Simulation summary

Q: What does PBEsol give for Co3Pd (No. 164) (+1.5% axial strain in the [0001] direction)?
A: The largest atomic spin magnetic moment is 1.920 μB, the E_strained − E_unstrained is 2.667 meV/atom and the tension-positive uniaxial stress is 4.825 GPa.

In the lab, unstrained Nd2NiO4 (low-temperature tetragonal (LTT) Ruddlesden-Popper, P42/ncm) shows an ordered moment of 3.2 μB (powder, for Nd, 1.5 K, earlier experiment).
Task: estimate the HSE06 result for Nd2NiO4 (No. 139) (ε_biax = +2% in the (110) plane).
Answer: largest atomic spin magnetic moment 2.826 μB

Q: What does PBE+U give for K2Cr9O19 (No. 12)?
A: The largest atomic spin magnetic moment is 2.610 μB.

Q: What does PBEsol+D3(BJ) give for H12CuSnN2O6 (No. 2)?
A: The largest atomic spin magnetic moment is 0.596 μB.